{"compound": "cesium copper gold chloride (Cs2CuAuCl6)", "space_group": "I4/mmm", "method": "DFT-r2SCAN", "lowest optical phonon at the zone centre (negative if imaginary) [cm⁻¹]": 34.87}
{"compound": "copper manganese hafnium sulfide (Cu2MnHfS4)", "space_group": "I-42m", "system": "+2% biaxial strain in (010), no Poisson relaxation", "method": "vdW-DF-C09", "largest spin moment on one atom [μB]": 4.333}
{"compound": "cadmium nickel oxide (Cd2NiO3)", "space_group": "P-3m1", "method": "DFT-HSE06", "net magnetic moment [μB per atom]": 0.33}
{"compound": "tungsten molybdenum sulfide (W3MoS8)", "space_group": "Imm2", "system": "(010) plane strained biaxially by -1%", "method": "GFN1-xTB (tight binding)", "remark": "doubtful: it relaxed to a cell whose proportions differ from the given one's by over 8%", "mean electron effective mass [electron masses]": 1.40}
{"compound": "CaSr2BaSb2O", "space_group": "I4mm", "method": "v2-sregTM", "mean electron effective mass [electron masses]": 0.24}
{"compound": "Bi2CuLiO2S2", "space_group": "P-4m2", "method": "PBEsol+D3(BJ)", "mean electron effective mass [electron masses]": 0.34}
{"compound": "AuCu3-type Pd3Sc", "method": "DFT-PBEsol", "density of states within about 0.4 eV of the Fermi level [states/eV per atom]": 0.703}
{"compound": "Al6Ga2N6AsP", "space_group": "Cm", "system": "+3% uniaxial deformation along [100], cell otherwise fixed", "method": "DFT-PBEsol", "energy relative to the unstrained cell [meV/atom]": 9.924, "uniaxial stress, positive in tension [GPa]": 8.067}
{"compound": "CO2-III", "space_group": "Cmce", "system": "at 2 GPa", "method": "HSE06+D3", "remark": "without LO-TO splitting", "highest zone-center phonon frequency [cm⁻¹]": 2463, "experiment": "CO2 (alpha-CO2 (cubic), Pa-3): highest zone-centre phonon = 2344 cm⁻¹ (film, 65 K, infrared transmission spectroscopy)"}
{"compound": "Ni3AgSb2Bi", "space_group": "Cm", "system": "under uniaxial strain of -0.75% in the [001] direction", "method": "DFT-r2SCAN", "longest distance from Ag to its first shell of neighbours [Å]": 3.334, "mean transverse strain [%]": 0.289}
{"compound": "MnCu3Se2S2", "space_group": "Cmm2", "method": "BEEF-vdW", "density of states within about 0.2 eV of the Fermi level [states/eV per atom]": 0.335, "spin polarisation near the Fermi level [%]": 98.58, "largest spin moment on one atom [μB]": 2.280}
{"compound": "In3ScO6", "space_group": "R-3", "method": "vdW-DF2", "calculated band gap [eV]": 1.93}